When monoclinic N5TiZr5 (C2/m) is calculated with PET-OMAD-S (machine-learned potential), the shear modulus (VRH average) is 106.3 GPa, the Hill Young's modulus EH is 272.2 GPa, the Poisson's ratio νH in the Hill approximation is 0.281, the aggregate compressional wave velocity VP is 7.068 km/s, the isotropic aggregate VS is 3.902 km/s and the Debye temperature ΘD from the average sound velocity is 559.0 K.
We ran GGA-PBEsol on tetragonal FeNi6Pd (P4/mmm) and found that its density of states N(E) averaged over approximately EF ± 0.2 eV is 1.244 states/eV per atom, its spin polarisation of the electronic states near the Fermi level is -68.73 %, its maximum site-projected spin moment is 2.799 Bohr magnetons, its magnetocrystalline anisotropy K per atom (K > 0 for an easy axis) is -0.040 meV/atom, its magnetocrystalline anisotropy energy per unit volume (positive values favor an easy axis) is -0.581 MJ/m³ and its orbital magnetic moment of the most magnetic element is 0.050 Bohr magnetons.
We ran r2SCAN+SOC on CaCrO2 (P4/mmm) (remark: not the ground state) and found that its density of states N(E) averaged over approximately EF ± 0.2 eV is 0.358 states/eV per atom, its maximum site-projected spin moment is 3.106 Bohr magnetons and its largest absolute orbital contribution to an atom's magnetic moment is 0.026 Bohr magnetons.
When monoclinic Au3CuMn (C2/c) is calculated with SevenNet-0 (machine-learned potential) (remark: doubtful: it relaxed to a cell whose proportions differ from the given one's by over 8%), the shear modulus (VRH average) is 12.53 GPa, the Hill Young's modulus EH is 36.16 GPa, the Poisson's ratio νH in the Hill approximation is 0.443, the aggregate compressional wave velocity VP is 2.906 km/s, the isotropic aggregate VS is 0.931 km/s and the Debye temperature ΘD from the average sound velocity is 124.5 K.
When Si-III (-3% uniaxial strain along [110]) is calculated with r²SCAN, the V/N is 18.0 Å³ per atom. Experiment gives unstrained Si (Ia-3) a volume of 18.26 Å³/atom (diffraction).
When trigonal ordered Hf0.75Zr0.25Se0.75Te1.25 (P3m1) is calculated with optPBE-vdW, the E_f is -1.04 eV atom⁻¹.
We ran SevenNet-0 (machine-learned potential) on hexagonal Li2NbS4V (P-6m2) and found that its single-crystal elastic constant C44 is 23.12 GPa, its Poisson's ratio νH in the Hill approximation is 0.300, its aggregate compressional wave velocity VP is 5.343 km/s, its isotropic aggregate VS is 2.855 km/s and its Debye temperature ΘD from the average sound velocity is 382.5 K.
When tetragonal MoNbO5 (P4/nmm) is calculated with mBEEF, the density of states N(E) averaged over approximately EF ± 0.4 eV is 0.344 states/eV per atom.